Q: What does r2SCAN meta-GGA give for rock-salt SnSe (Fm-3m)?
A: The cell volume per atom is 27.3 Å³ per atom.
In experiments on it, the volume is 27.27 Å³/atom (diffraction).